Relaxed structures from a DFT study of Co on Ta's site in Ta3N5 (Cmcm)

They can include metastable forms and reference structures, such as a clean host or a free molecule. Learned potentials proposed many of the starting structures, and made any amorphous part.

A periodic cell (CoN50Ta29, atomic moments summing to 3.5 μB), relaxed in r2SCAN with forces of up to 0.15 eV/Å left:
80
Lattice="0 -10.2616 0 0 0 10.2984 -9.6807 -5.1308 0" pbc="T T T"
Ta -7.723 -11.627 0.602
Ta -3.86 -11.628 0.614
Ta -9.676 -6.476 0.619
Ta -5.812 -6.499 0.615
Ta -1.95 -6.496 0.607
N 0 -7.086 0.74
N -5.798 -12.229 0.77
N -7.754 -7.094 0.773
N -3.882 -7.1 0.767
N -1.926 -1.963 0.775
N -7.745 -9.773 1.224
N -3.866 -9.781 1.228
N -0.001 -9.768 1.236
N -5.814 -4.65 1.226
N -1.938 -4.642 1.223
Ta -0.009 -8.216 2.53
N -7.752 -12.673 2.577
Ta -7.744 -8.264 2.576
Ta -3.877 -8.252 2.577
N -5.808 -7.59 2.584
N -1.934 -7.54 2.575
Ta -5.824 -3.12 2.575
Ta -1.952 -3.132 2.577
N -3.876 -2.459 2.586
N -0.001 -2.413 2.589
N -9.68 -14.929 3.852
N -7.81 -9.798 3.939
N -3.856 -9.787 3.926
N -5.826 -4.656 3.925
N -1.865 -4.665 3.937
N -5.822 -12.237 4.4
N -0.002 -7.24 4.438
N -7.741 -7.095 4.385
N -3.86 -7.107 4.399
N -1.939 -1.962 4.388
Ta -3.877 -11.636 4.532
Ta -9.677 -6.54 4.501
Ta -5.8 -6.504 4.538
Ta -7.755 -11.681 4.569
Ta -1.926 -6.544 4.568
Co -0.007 -8.995 5.505
Ta -7.744 -8.903 5.762
Ta -3.836 -8.902 5.784
Ta -5.842 -3.769 5.782
Ta -1.935 -3.771 5.765
N -7.776 -13.432 5.932
N -5.809 -8.305 5.909
N -1.899 -8.301 5.93
N -9.677 -8.222 5.912
N -3.866 -3.178 5.907
N -9.677 -5.457 6.307
N -3.868 -10.757 6.374
N -7.747 -10.743 6.39
N -5.807 -5.626 6.375
N -1.937 -5.613 6.388
N -5.802 -12.984 7.715
Ta -7.767 -12.304 7.703
Ta -3.867 -12.289 7.715
N -3.872 -7.855 7.718
N -7.749 -7.799 7.724
Ta -5.794 -7.158 7.717
Ta -1.89 -7.173 7.708
N -1.925 -2.669 7.718
Ta -9.671 -7.115 7.758
N -9.676 -12.848 7.869
N -3.878 -10.75 9.075
N -7.726 -10.734 9.077
N -9.678 -5.584 9.055
N -5.797 -5.618 9.076
N -1.95 -5.604 9.077
N -5.814 -8.291 9.54
N -3.864 -3.159 9.54
N 0.001 -3.132 9.508
N -7.722 -13.417 9.559
Ta -0.004 -8.835 9.639
N -1.955 -8.292 9.554
Ta -7.742 -8.893 9.672
Ta -3.88 -8.894 9.675
Ta -5.807 -3.763 9.673
Ta -1.944 -3.763 9.672

A periodic cell (CoN50Ta29, charge +2), relaxed in r2SCAN with forces of up to 1.14 eV/Å left:
80
Lattice="0 -10.2616 0 0 0 10.2984 -9.6807 -5.1308 0" pbc="T T T"
Ta -7.75 -11.62 0.591
Ta -3.883 -11.637 0.595
Ta -9.619 -6.478 0.607
Ta -5.755 -6.49 0.605
N -5.818 -12.243 0.746
Ta -1.911 -6.51 0.68
N -1.906 -1.964 0.734
N -9.665 -12.239 0.765
N -7.7 -7.099 0.752
N -3.842 -7.11 0.781
N -9.671 -14.91 1.216
N -7.701 -9.766 1.207
N -3.849 -9.788 1.217
N -5.846 -4.654 1.211
N -1.974 -4.629 1.235
Ta -1.986 -3.072 2.542
N -7.762 -12.696 2.595
Ta -7.65 -8.259 2.563
Ta -3.82 -8.294 2.616
N -5.741 -7.61 2.595
N -9.649 -7.487 2.552
N -1.907 -7.549 2.57
Ta -5.841 -3.124 2.567
N -3.884 -2.44 2.554
Ta -9.66 -13.433 2.671
N -7.777 -9.761 3.931
N -3.762 -9.809 3.95
N -5.715 -4.666 3.901
N -1.831 -4.579 3.886
N -9.589 -14.888 4.044
Ta -9.63 -6.537 4.291
N -5.824 -12.257 4.376
N -7.681 -7.058 4.36
N -0.039 -7.111 4.448
Ta -1.879 -6.378 4.415
N -1.94 -1.98 4.377
Ta -3.897 -11.667 4.522
N -3.767 -7.187 4.495
Ta -5.735 -6.479 4.521
Ta -7.775 -11.655 4.551
Co -9.672 -13.88 5.727
Ta -7.798 -8.86 5.745
Ta -4.012 -8.936 5.82
Ta -5.849 -3.754 5.776
Ta -1.928 -3.674 5.79
N -7.726 -13.405 5.888
N -5.845 -8.38 5.919
N -9.667 -7.979 5.897
N -3.842 -3.181 5.894
N -1.664 -9.484 6.164
N -5.815 -5.642 6.349
N -1.908 -5.64 6.291
N -4.106 -10.807 6.365
N -7.845 -10.703 6.377
N -0.826 -10.301 6.511
Ta -7.799 -12.299 7.635
N -3.746 -7.83 7.571
N -0.058 -7.744 7.64
N -5.805 -13.004 7.706
Ta -3.909 -12.298 7.702
N -7.722 -7.756 7.731
Ta -5.775 -7.129 7.729
N -1.939 -2.741 7.731
Ta -1.871 -6.955 7.812
Ta -0.004 -2.023 7.862
N -9.628 -5.572 9.02
N -3.807 -10.753 9.063
N -7.724 -10.735 9.06
N -5.742 -5.618 9.066
N -1.862 -5.569 9.111
N -7.762 -13.404 9.49
N -9.655 -8.276 9.499
N -5.733 -8.306 9.486
N -3.884 -3.168 9.549
Ta -7.669 -8.902 9.648
N -1.918 -8.242 9.556
Ta -9.677 -13.966 9.703
Ta -3.81 -8.908 9.694
Ta -5.833 -3.746 9.666
Ta -1.971 -3.706 9.723

A periodic cell (CoN50Ta29, charge +4), relaxed in r2SCAN with forces of up to 0.30 eV/Å left:
80
Lattice="0 -10.2616 0 0 0 10.2984 -9.6807 -5.1308 0" pbc="T T T"
Ta -7.747 -11.632 0.602
Ta -3.891 -11.628 0.6
Ta -9.631 -6.502 0.626
Ta -5.749 -6.495 0.619
Ta -1.905 -6.524 0.681
N -1.919 -1.975 0.738
N -9.661 -12.273 0.757
N -5.82 -12.248 0.751
N -7.702 -7.108 0.753
N -3.832 -7.114 0.785
N -9.674 -14.933 1.217
N -7.67 -9.784 1.217
N -3.833 -9.786 1.225
N -5.851 -4.653 1.212
N -1.984 -4.641 1.236
Ta -7.643 -8.268 2.543
N -9.654 -7.512 2.54
Ta -1.996 -3.09 2.538
Ta -9.637 -13.465 2.626
N -7.777 -12.679 2.601
Ta -3.814 -8.287 2.603
N -5.736 -7.609 2.595
N -1.875 -7.545 2.584
Ta -5.842 -3.122 2.56
N -3.893 -2.444 2.564
N -7.853 -9.767 3.92
N -3.789 -9.791 3.945
N -5.723 -4.654 3.899
N -1.822 -4.59 3.891
N -9.451 -14.892 4.088
N -7.684 -7.09 4.346
Ta -9.621 -6.562 4.273
N -5.833 -12.237 4.388
Ta -1.896 -6.386 4.426
N -1.937 -1.97 4.375
Ta -7.749 -11.616 4.525
Ta -3.891 -11.646 4.51
N -3.767 -7.163 4.501
N -0.039 -7.24 4.545
Ta -5.753 -6.473 4.51
Co -9.457 -13.849 5.746
Ta -7.825 -8.857 5.759
Ta -4.079 -8.91 5.81
Ta -5.796 -3.762 5.764
Ta -1.921 -3.684 5.788
N -7.746 -13.416 5.898
N -5.887 -8.358 5.898
N -9.673 -7.956 5.901
N -3.843 -3.189 5.881
N -1.797 -9.31 6.107
N -0.98 -10.097 6.321
N -5.815 -5.636 6.345
N -1.89 -5.65 6.301
N -4.056 -10.79 6.364
N -7.836 -10.712 6.363
N -3.762 -7.811 7.568
N -0.034 -7.767 7.644
N -5.818 -12.996 7.68
Ta -7.776 -12.256 7.696
Ta -3.903 -12.282 7.713
N -7.709 -7.801 7.744
Ta -5.774 -7.118 7.743
N -1.944 -2.711 7.722
Ta -1.878 -6.953 7.823
Ta -9.663 -7.233 7.927
N -9.655 -5.604 8.989
N -3.818 -10.756 9.065
N -7.713 -10.737 9.069
N -5.751 -5.622 9.073
N -1.871 -5.572 9.115
N -7.76 -13.415 9.492
N -9.652 -8.323 9.538
N -5.723 -8.302 9.501
N -1.914 -8.254 9.545
N -3.894 -3.168 9.541
Ta -9.678 -13.981 9.67
Ta -7.638 -8.904 9.67
Ta -3.807 -8.914 9.702
Ta -5.837 -3.754 9.669
Ta -1.996 -3.717 9.739

A periodic cell (CoN50Ta29, charge -4, atomic moments summing to 2 μB), relaxed in r2SCAN with forces of up to 0.15 eV/Å left:
80
Lattice="0 -10.2616 0 0 0 10.2984 -9.6807 -5.1308 0" pbc="T T T"
Ta -7.747 -11.633 0.612
Ta -3.864 -11.638 0.621
Ta -9.674 -6.481 0.628
Ta -5.804 -6.509 0.625
Ta -1.919 -6.504 0.613
N 0.001 -7.075 0.728
N -5.8 -12.234 0.762
N -7.744 -7.093 0.766
N -3.878 -7.106 0.759
N -1.936 -1.962 0.767
N -9.673 -14.892 1.17
N -7.744 -9.786 1.24
N -3.896 -9.784 1.228
N -5.792 -4.653 1.228
N -1.94 -4.655 1.237
N -7.723 -12.696 2.566
Ta -7.778 -8.254 2.594
Ta -0.012 -8.261 2.619
Ta -3.887 -8.243 2.584
N -5.816 -7.553 2.573
N -1.959 -7.569 2.566
Ta -5.815 -3.109 2.589
Ta -1.926 -3.12 2.594
N -0.002 -2.492 2.554
N -3.865 -2.418 2.574
N -0.017 -9.81 3.731
N -7.684 -9.776 3.937
N -3.862 -9.781 3.92
N -5.813 -4.648 3.921
N -2.003 -4.649 3.933
N 0 -6.921 4.267
N -5.793 -12.24 4.385
N -7.755 -7.069 4.394
N -3.887 -7.106 4.384
N -1.925 -1.952 4.398
Ta -3.855 -11.626 4.545
Ta -5.819 -6.493 4.548
Ta -7.774 -11.677 4.564
Ta -1.906 -6.545 4.566
Ta -9.674 -6.37 4.621
Co 0 -9.042 5.58
Ta -1.934 -3.771 5.745
Ta -7.745 -8.904 5.751
Ta -3.816 -8.86 5.776
Ta -5.861 -3.73 5.781
N -7.763 -13.39 5.901
N -9.678 -8.388 5.913
N -5.8 -8.284 5.91
N -1.915 -8.262 5.908
N -3.875 -3.155 5.91
N -7.71 -10.739 6.393
N -3.843 -10.74 6.381
N -9.672 -5.656 6.438
N -5.831 -5.608 6.382
N -1.954 -5.609 6.391
N -5.793 -12.986 7.728
Ta -7.773 -12.311 7.681
Ta -3.853 -12.29 7.71
N -7.733 -7.853 7.743
N -3.887 -7.859 7.732
Ta -5.808 -7.162 7.713
Ta -1.886 -7.183 7.681
Ta -9.675 -7.118 7.664
N -1.942 -2.709 7.735
N -9.676 -12.81 7.874
N -7.708 -10.745 9.08
N -3.881 -10.746 9.072
N -9.676 -5.628 9.082
N -5.793 -5.616 9.073
N -1.97 -5.616 9.08
N -7.72 -13.438 9.547
N -1.956 -8.314 9.543
N -3.865 -3.155 9.549
Ta -0.004 -8.89 9.631
N -5.815 -8.286 9.551
N -0.001 -3.19 9.572
Ta -7.767 -8.898 9.672
Ta -3.884 -8.893 9.676
Ta -5.807 -3.764 9.68
Ta -1.925 -3.772 9.674

A periodic cell (CoN50Ta29, charge -3, atomic moments summing to 1 μB), relaxed in r2SCAN with forces of up to 0.22 eV/Å left:
80
Lattice="0 -10.2616 0 0 0 10.2984 -9.6807 -5.1308 0" pbc="T T T"
Ta -7.737 -11.623 0.606
Ta -3.861 -11.632 0.619
Ta -9.675 -6.479 0.61
Ta -5.809 -6.505 0.622
Ta -1.929 -6.495 0.609
N -9.679 -12.205 0.735
N -5.798 -12.231 0.768
N -7.748 -7.087 0.773
N -3.88 -7.101 0.765
N -1.933 -1.957 0.775
N -7.746 -9.777 1.228
N -3.888 -9.781 1.231
N -0.004 -9.762 1.191
N -5.798 -4.65 1.229
N -1.937 -4.646 1.226
N -7.739 -12.678 2.575
Ta -7.781 -8.262 2.586
Ta -0.011 -8.256 2.591
Ta -3.882 -8.244 2.58
N -5.812 -7.575 2.578
N -1.945 -7.547 2.573
Ta -5.819 -3.112 2.586
Ta -1.922 -3.128 2.586
N -0.002 -2.487 2.556
N -3.87 -2.441 2.582
N -0.009 -9.819 3.756
N -7.774 -9.806 3.937
N -3.857 -9.785 3.922
N -5.82 -4.654 3.923
N -1.91 -4.676 3.936
N -5.806 -12.242 4.395
N -0.001 -7.176 4.418
N -7.75 -7.086 4.384
N -3.875 -7.109 4.393
N -1.93 -1.963 4.389
Ta -3.854 -11.634 4.538
Ta -5.82 -6.502 4.54
Ta -7.764 -11.702 4.577
Ta -1.916 -6.569 4.582
Ta -9.675 -6.402 4.581
Co -9.676 -14.091 5.503
Ta -1.923 -3.778 5.747
Ta -7.756 -8.912 5.753
Ta -3.83 -8.879 5.782
Ta -5.85 -3.748 5.789
N -7.751 -13.42 5.934
N -9.676 -8.336 5.909
N -5.811 -8.295 5.908
N -1.929 -8.286 5.94
N -3.863 -3.167 5.909
N -3.859 -10.751 6.377
N -7.712 -10.746 6.395
N -9.674 -5.564 6.358
N -5.813 -5.619 6.377
N -1.956 -5.614 6.395
Ta -9.674 -7.04 7.646
N -5.785 -12.988 7.73
Ta -7.768 -12.316 7.688
Ta -3.85 -12.288 7.708
N -3.895 -7.862 7.736
N -7.747 -7.817 7.73
Ta -5.812 -7.158 7.711
Ta -1.893 -7.187 7.69
N -1.925 -2.67 7.723
N -9.677 -12.798 7.892
N -7.717 -10.736 9.078
N -3.882 -10.745 9.076
N -9.67 -5.594 9.075
N -5.793 -5.615 9.076
N -1.961 -5.606 9.079
N -3.856 -3.153 9.545
N -0.001 -3.145 9.537
N -7.715 -13.43 9.556
Ta -0.004 -8.853 9.643
N -5.823 -8.283 9.55
N -1.961 -8.304 9.552
Ta -7.772 -8.887 9.659
Ta -3.891 -8.889 9.673
Ta -5.8 -3.76 9.676
Ta -1.919 -3.76 9.663

A periodic cell (CoN50Ta29, charge -3, atomic moments summing to 2.9 μB), relaxed in r2SCAN with forces of up to 0.30 eV/Å left:
80
Lattice="0 -10.2616 0 0 0 10.2984 -9.6807 -5.1308 0" pbc="T T T"
Ta -7.743 -11.636 0.609
Ta -3.864 -11.636 0.618
Ta -9.677 -6.485 0.624
Ta -5.806 -6.507 0.621
Ta -1.924 -6.507 0.61
N 0.001 -7.083 0.742
N -5.8 -12.236 0.762
N -7.745 -7.095 0.764
N -3.878 -7.106 0.759
N -1.937 -1.964 0.764
N -9.674 -14.902 1.194
N -7.747 -9.786 1.232
N -3.891 -9.784 1.228
N -5.793 -4.653 1.228
N -1.939 -4.656 1.231
N -7.728 -12.706 2.57
Ta -7.774 -8.254 2.585
Ta -0.013 -8.252 2.613
Ta -3.89 -8.246 2.579
N -5.815 -7.559 2.57
N -1.955 -7.58 2.57
Ta -5.815 -3.112 2.586
Ta -1.931 -3.122 2.588
N -0.003 -2.486 2.553
N -3.867 -2.421 2.574
N -0.011 -9.791 3.809
N -7.695 -9.779 3.933
N -3.864 -9.782 3.924
N -5.814 -4.651 3.923
N -1.989 -4.649 3.932
N 0 -6.958 4.279
N -5.798 -12.24 4.386
N -7.752 -7.083 4.386
N -3.884 -7.104 4.382
N -1.928 -1.96 4.392
Ta -3.858 -11.632 4.54
Ta -5.816 -6.497 4.544
Ta -7.768 -11.667 4.554
Ta -1.911 -6.536 4.558
Ta -9.675 -6.403 4.593
Co -0.005 -8.953 5.628
Ta -7.742 -8.902 5.754
Ta -3.821 -8.87 5.773
Ta -1.935 -3.77 5.753
Ta -5.858 -3.736 5.778
N -7.759 -13.39 5.907
N -9.677 -8.369 5.912
N -5.797 -8.288 5.912
N -1.92 -8.259 5.91
N -3.875 -3.156 5.911
N -7.722 -10.74 6.39
N -3.846 -10.741 6.377
N -9.666 -5.664 6.395
N -5.829 -5.61 6.377
N -1.943 -5.61 6.389
N -5.796 -12.982 7.724
Ta -7.773 -12.307 7.687
Ta -3.859 -12.288 7.711
N -3.881 -7.853 7.734
N -7.736 -7.836 7.732
Ta -5.804 -7.159 7.715
Ta -1.885 -7.179 7.689
Ta -9.672 -7.118 7.673
N -1.937 -2.7 7.728
N -9.676 -12.83 7.875
N -7.715 -10.745 9.081
N -3.882 -10.747 9.071
N -5.794 -5.617 9.071
N -1.962 -5.616 9.08
N 0 -0.491 9.078
N -5.816 -8.287 9.545
N -1.953 -8.312 9.549
N -3.865 -3.155 9.543
N -7.722 -13.437 9.551
Ta -0.003 -8.889 9.648
N -0.001 -3.183 9.558
Ta -7.765 -8.898 9.675
Ta -3.882 -8.893 9.673
Ta -5.807 -3.765 9.679
Ta -1.927 -3.77 9.674

A periodic cell (CoN50Ta29, charge -1, atomic moments summing to 1 μB), relaxed in r2SCAN with forces of up to 0.26 eV/Å left:
80
Lattice="0 -10.2616 0 0 0 10.2984 -9.6807 -5.1308 0" pbc="T T T"
Ta -7.74 -11.624 0.599
Ta -3.868 -11.636 0.605
Ta -9.678 -6.499 0.644
Ta -5.805 -6.507 0.606
Ta -1.931 -6.496 0.6
N 0 -7.092 0.75
N -5.807 -12.237 0.759
N -7.743 -7.098 0.765
N -3.873 -7.107 0.757
N -1.939 -1.968 0.765
N -7.747 -9.777 1.218
N -3.87 -9.786 1.22
N -5.813 -4.654 1.22
N -1.934 -4.646 1.216
N -0.004 -9.782 1.284
N -7.754 -12.678 2.58
Ta -7.766 -8.256 2.574
Ta -3.881 -8.251 2.573
Ta -0.011 -8.237 2.587
N -5.807 -7.584 2.574
N -1.937 -7.544 2.578
Ta -5.826 -3.117 2.578
Ta -1.939 -3.122 2.577
N -3.881 -2.454 2.579
N -0.004 -2.444 2.571
N -7.784 -9.797 3.933
N -3.857 -9.797 3.914
N -5.826 -4.664 3.916
N -1.9 -4.664 3.931
N -0.002 -9.709 4.01
N -5.817 -12.253 4.401
N -0.003 -7.173 4.449
N -7.746 -7.099 4.384
N -3.867 -7.122 4.399
N -1.932 -1.966 4.385
Ta -7.758 -11.673 4.547
Ta -3.864 -11.649 4.526
Ta -5.808 -6.512 4.527
Ta -1.922 -6.538 4.545
Ta -9.673 -6.472 4.606
Co -0.01 -8.857 5.667
Ta -7.737 -8.908 5.762
Ta -3.823 -8.908 5.766
Ta -5.859 -3.772 5.776
Ta -1.935 -3.777 5.763
N -7.805 -13.464 5.903
N -9.673 -8.269 5.906
N -5.796 -8.325 5.907
N -1.87 -8.329 5.904
N -3.871 -3.194 5.901
N -7.732 -10.758 6.385
N -3.862 -10.763 6.366
N -5.808 -5.632 6.365
N -1.94 -5.626 6.383
N -9.673 -5.542 6.362
N -5.812 -12.988 7.699
Ta -7.765 -12.321 7.685
Ta -3.857 -12.299 7.705
N -3.857 -7.862 7.705
N -7.741 -7.81 7.72
Ta -5.793 -7.167 7.708
Ta -1.885 -7.189 7.688
Ta -9.667 -7.047 7.685
N -1.921 -2.669 7.713
N -9.672 -12.969 7.769
N -3.876 -10.755 9.066
N -7.76 -10.747 9.066
N -9.675 -5.594 9.108
N -5.794 -5.624 9.065
N -1.914 -5.618 9.063
N -7.732 -13.429 9.544
N -9.678 -8.266 9.526
N -5.807 -8.299 9.53
N -1.938 -8.298 9.544
N -3.865 -3.171 9.524
Ta -9.679 -14.004 9.679
Ta -7.762 -8.891 9.654
Ta -3.872 -8.898 9.668
Ta -5.809 -3.77 9.674
Ta -1.921 -3.766 9.659

A periodic cell (CoN50Ta29, charge -1, atomic moments summing to 2.8 μB), relaxed in r2SCAN with forces of up to 0.20 eV/Å left:
80
Lattice="0 -10.2616 0 0 0 10.2984 -9.6807 -5.1308 0" pbc="T T T"
Ta -7.73 -11.627 0.605
Ta -3.862 -11.629 0.614
Ta -9.676 -6.481 0.621
Ta -5.808 -6.5 0.614
Ta -1.939 -6.496 0.608
N 0 -7.082 0.745
N -5.799 -12.23 0.765
N -7.748 -7.09 0.769
N -3.88 -7.102 0.763
N -1.933 -1.96 0.769
N -9.679 -14.903 1.246
N -7.747 -9.773 1.219
N -3.876 -9.78 1.228
N -5.805 -4.65 1.226
N -1.935 -4.643 1.218
N -7.746 -12.678 2.574
Ta -7.763 -8.259 2.573
Ta -3.88 -8.249 2.576
Ta -0.009 -8.23 2.562
N -5.808 -7.582 2.58
N -1.939 -7.544 2.573
Ta -5.822 -3.118 2.575
Ta -1.937 -3.128 2.573
N -3.876 -2.45 2.581
N -0.002 -2.449 2.564
N -7.791 -9.802 3.934
N -3.854 -9.788 3.925
N -0.011 -9.78 3.883
N -5.824 -4.656 3.924
N -1.889 -4.669 3.931
N -5.82 -12.24 4.399
N -0.003 -7.196 4.419
N -7.742 -7.102 4.379
N -3.865 -7.11 4.398
N -1.939 -1.972 4.383
Ta -3.871 -11.639 4.532
Ta -5.808 -6.507 4.535
Ta -7.761 -11.68 4.567
Ta -9.677 -6.508 4.552
Ta -1.923 -6.543 4.566
Co -0.006 -8.95 5.562
Ta -7.747 -8.907 5.756
Ta -3.834 -8.894 5.781
Ta -5.844 -3.764 5.779
Ta -1.933 -3.776 5.758
N -7.777 -13.429 5.933
N -9.678 -8.276 5.906
N -5.807 -8.304 5.908
N -1.9 -8.298 5.931
N -3.869 -3.177 5.908
N -9.669 -5.539 6.301
N -3.865 -10.754 6.372
N -7.731 -10.746 6.39
N -5.814 -5.623 6.373
N -1.947 -5.615 6.389
N -5.8 -12.985 7.718
Ta -7.768 -12.305 7.706
Ta -3.86 -12.289 7.711
N -3.874 -7.858 7.723
N -7.751 -7.794 7.718
Ta -5.8 -7.159 7.713
Ta -1.887 -7.175 7.709
Ta -9.67 -7.062 7.702
N -1.922 -2.665 7.714
N -9.675 -12.846 7.879
N -7.73 -10.734 9.075
N -3.881 -10.749 9.072
N -9.678 -5.584 9.077
N -5.791 -5.617 9.072
N -1.947 -5.605 9.074
N -9.679 -8.257 9.511
N -5.817 -8.289 9.537
N -3.859 -3.158 9.537
N -7.72 -13.423 9.562
N -1.955 -8.298 9.557
Ta -7.758 -8.888 9.665
Ta -3.883 -8.893 9.672
Ta -0.002 -8.849 9.659
Ta -5.803 -3.762 9.672
Ta -1.929 -3.757 9.663

A periodic cell (CoN50Ta29, charge +1, atomic moments summing to 0.7 μB), relaxed in r2SCAN with forces of up to 0.45 eV/Å left:
80
Lattice="0 -10.2616 0 0 0 10.2984 -9.6807 -5.1308 0" pbc="T T T"
Ta -7.66 -11.618 0.567
Ta -3.846 -11.618 0.589
Ta -9.678 -6.475 0.649
Ta -5.826 -6.49 0.593
Ta -2.012 -6.487 0.575
N -9.679 -12.193 0.721
N -5.777 -12.224 0.729
N -3.901 -7.094 0.722
N -7.761 -7.092 0.77
N -1.921 -1.96 0.774
N -7.698 -9.781 1.192
N -3.861 -9.775 1.197
N -5.817 -4.644 1.196
N -1.988 -4.649 1.191
N -0.001 -9.781 1.401
Ta -0.006 -8.099 2.387
N -7.729 -12.674 2.529
Ta -7.679 -8.302 2.538
N -5.787 -7.59 2.538
N -1.953 -7.535 2.52
Ta -2.017 -3.171 2.54
N -3.895 -2.456 2.548
Ta -3.874 -8.26 2.55
Ta -5.826 -3.132 2.555
N -0.001 -2.509 2.566
N -7.754 -9.816 3.92
N -3.87 -9.789 3.902
N -5.819 -4.659 3.904
N -1.92 -4.685 3.919
N -0.001 -7.261 4.348
N -7.699 -7.117 4.331
N -1.978 -1.988 4.341
N -5.825 -12.252 4.379
N -3.855 -7.121 4.368
Ta -9.676 -6.831 4.418
Ta -7.767 -11.703 4.55
Ta -3.896 -11.636 4.509
Ta -5.776 -6.501 4.522
Ta -1.908 -6.571 4.553
N -0.001 -10.118 5.124
Ta -7.691 -8.919 5.733
Ta -1.987 -3.786 5.732
Ta -3.821 -8.9 5.753
Ta -5.863 -3.766 5.763
N -7.754 -13.412 5.93
Co -0.003 -8.502 5.938
N -5.799 -8.314 5.902
N -1.929 -8.275 5.934
N -9.675 -8.211 5.853
N -3.875 -3.189 5.902
N -3.853 -10.757 6.346
N -5.813 -5.626 6.349
N -7.773 -10.745 6.371
N -1.907 -5.613 6.37
N -9.679 -5.362 6.379
N -5.788 -12.962 7.715
Ta -7.726 -12.29 7.681
Ta -3.853 -12.275 7.699
N -7.766 -7.815 7.7
N -3.889 -7.834 7.722
Ta -1.938 -7.16 7.683
Ta -5.808 -7.148 7.706
N -1.908 -2.672 7.694
N -9.677 -12.9 7.811
Ta -9.673 -7.085 7.777
N -7.726 -10.728 9.048
N -3.861 -10.741 9.048
N -5.816 -5.611 9.048
N -1.95 -5.597 9.047
N -9.677 -5.573 9.11
N -7.726 -13.415 9.55
N -5.827 -8.286 9.52
N -1.949 -8.286 9.548
N -3.852 -3.154 9.518
N -0.001 -3.106 9.51
Ta -7.748 -8.884 9.636
Ta -3.889 -8.885 9.642
Ta -0.003 -8.807 9.597
Ta -5.797 -3.758 9.643
Ta -1.942 -3.758 9.637

A periodic cell (CoN50Ta29, charge +1, atomic moments summing to 2.6 μB), relaxed in r2SCAN with forces of up to 0.67 eV/Å left:
80
Lattice="0 -10.2616 0 0 0 10.2984 -9.6807 -5.1308 0" pbc="T T T"
Ta -7.659 -11.607 0.57
Ta -3.848 -11.623 0.592
Ta -5.825 -6.494 0.596
Ta -2.014 -6.477 0.575
N -9.679 -12.167 0.721
N -5.779 -12.224 0.728
N -3.9 -7.092 0.724
Ta -9.677 -6.497 0.663
N -7.758 -7.098 0.758
N -1.924 -1.966 0.76
N -7.707 -9.779 1.2
N -3.871 -9.776 1.197
N -5.812 -4.645 1.197
N -1.985 -4.646 1.199
N -0.001 -9.757 1.351
Ta -0.006 -8.08 2.352
N -7.721 -12.691 2.527
Ta -7.71 -8.281 2.548
Ta -3.888 -8.256 2.543
N -5.803 -7.57 2.539
N -1.959 -7.554 2.518
Ta -5.81 -3.127 2.547
Ta -1.988 -3.149 2.547
N -3.88 -2.436 2.548
N -0.001 -2.482 2.578
N -7.701 -9.797 3.914
N -3.857 -9.782 3.903
N -1.97 -4.669 3.911
N -5.82 -4.65 3.907
N -0.001 -7.162 4.295
N -7.719 -7.099 4.349
N -3.871 -7.11 4.349
N -5.808 -12.237 4.357
N -1.959 -1.977 4.356
Ta -7.73 -11.677 4.52
Ta -3.88 -11.634 4.511
Ta -9.675 -6.813 4.549
Ta -5.791 -6.5 4.52
Ta -1.943 -6.546 4.522
N -0.007 -10.052 5.314
Ta -3.823 -8.895 5.743
Ta -1.993 -3.807 5.742
Ta -7.686 -8.941 5.751
N -9.675 -8.375 5.848
Ta -5.859 -3.759 5.752
Co -9.678 -13.431 5.872
N -7.753 -13.362 5.904
N -5.782 -8.298 5.89
N -1.928 -8.226 5.911
N -3.892 -3.172 5.893
N -0.003 -0.591 6.347
N -7.737 -10.751 6.373
N -3.841 -10.747 6.351
N -5.83 -5.615 6.352
N -1.946 -5.618 6.371
N -5.795 -12.966 7.714
Ta -7.711 -12.287 7.705
Ta -3.853 -12.279 7.697
N -7.747 -7.841 7.7
N -3.881 -7.838 7.721
Ta -1.953 -7.158 7.702
Ta -9.674 -7.126 7.74
Ta -5.806 -7.15 7.702
N -1.925 -2.702 7.697
N -9.677 -12.931 7.77
N -3.861 -10.743 9.047
N -5.816 -5.614 9.046
N -1.951 -5.598 9.05
N -7.718 -10.729 9.051
N -9.678 -5.605 9.12
N -7.739 -13.424 9.545
N -5.818 -8.283 9.522
N -1.938 -8.293 9.546
N -3.863 -3.152 9.518
N 0 -3.13 9.536
Ta -7.746 -8.874 9.643
Ta -3.885 -8.893 9.644
Ta -0.004 -8.871 9.612
Ta -5.801 -3.766 9.646
Ta -1.943 -3.748 9.642
